Calculated properties

crystal & space group & case & method & calculated direct band gap [eV] & experimental value \\
\hline
Sc2O3 & C2/m & - & GGA-PBE & 3.947 & Sc2O3 (Ia-3): band gap 6.3 eV \\
2H-GaP & - & - & LDA & 1.300 & GaP (wurtzite, P63mc): band gap 2.13 eV (nanostructure, 4 K) \\
NaPF$_{6}$ & Fm$\bar{3}$m & - & HSE06 & 9.641 & - \\
ZnHfP$_{2}$ & R3m & pressurized to 1 GPa & HSE06@PBE & 2.406 & - \\